Simulation summary

Calculations on SnThLi₂Se₄ (P2/m, no. 10) with PET-MAD-S 1.6 (machine-learned potential) yield a V/N of 24.6 A^3/atom.
Calculations on Zr3CN2 (P-62m) with PET-OMAD-S (machine-learned potential) yield a V/N of 12.4 A^3/atom.
With PET-OMAD-S (machine-learned potential), we obtain for Rh₂NbW₅ (P-4m2, no. 115) a V/N of 15.4 A^3/atom.
Calculations on TiTa₅N₆ (Imm2, no. 44) with r²SCAN yield a V/N of 11.2 A^3/atom.
Calculations on InPb₂O₃F (P4/nmm, no. 129) with HISS yield a V/N of 15.9 A^3/atom.
Calculations on RuRhP (F-43m) with HSE yield a V/N of 13.7 A^3/atom.
Calculations on AlScN₂ (P4/nmm, no. 129) (P = 4.5 GPa) with r²SCAN yield a V/N of 9.8 A^3/atom.
With HSE06+D3, we obtain for Al₂Mg₂S₃Te₂ (P-3m1, no. 164) (P = 4.5 GPa) a V/N of 21.7 A^3/atom.
With HSE, we obtain for LuRb₃Cl₆ (R-3, no. 148) a V/N of 35.6 A^3/atom.
Calculations on Zn₂Ca₂SiGe (P-6m2, no. 187) with PET-OMAD-S (machine-learned potential) yield a V/N of 20.6 A^3/atom.
With TM, we obtain for SrPd2Sn2 (I4/mmm) a V/N of 23.3 A^3/atom.
With GGA-PBEsol, we obtain for TiPSe (Immm) a V/N of 16.0 A^3/atom.
With PET-OMAD-S (machine-learned potential), we obtain for HgCd₂AsI₃ (Pm, no. 6) a V/N of 37.3 A^3/atom.
With HISS, we obtain for W₃Ge (P4/mmm, no. 123) a V/N of 15.3 A^3/atom.
With GGA-PBEsol, we obtain for PdTiZr₂Si₄ (Pm, no. 6) a V/N of 15.8 A^3/atom.
Calculations on ScHf2N (Cmmm) with LDA yield a V/N of 16.7 A^3/atom.
With r²SCAN, we obtain for Ca2InIO6 (R3) a V/N of 15.4 A^3/atom.
With GGA-PBEsol, we obtain for Ga₂AsSb (R-3m, no. 166) a V/N of 20.9 A^3/atom.
Calculations on CuAg₂Mo₂ (I4mm, no. 107) (P = 4 GPa) with GGA-PBEsol yield a V/N of 14.6 A^3/atom.
With MACE-MPA-0 (machine-learned potential), we obtain for Na2ScBiS4 (P2/m) a V/N of 22.6 A^3/atom.
Measurements on BeLiP (P4/nmm) find a volume of 13.15 Å³/atom (diffraction). Calculations on BeLiP (R-3m, no. 166) with PBEsol+D3(BJ) yield a V/N of 12.7 A^3/atom.
Calculations on Sc2CdSe4 (Fd-3m) with PET-MAD-S 1.6 (machine-learned potential) yield a V/N of 25.6 A^3/atom.
In the lab, unstrained NbFeF6 (R-3) shows a volume of 14.92 Å³/atom (diffraction). With r²SCAN, we obtain for NbFeF₆ (Fm-3m, no. 225) (+0.5% (001) biaxial strain) a V/N of 16.1 A^3/atom.
When CdTe (F-43m) is measured, the volume is 34.01 Å³/atom (diffraction). With Stillinger-Weber (force field), we obtain for cadmium telluride a V/N of 34.0 A^3/atom.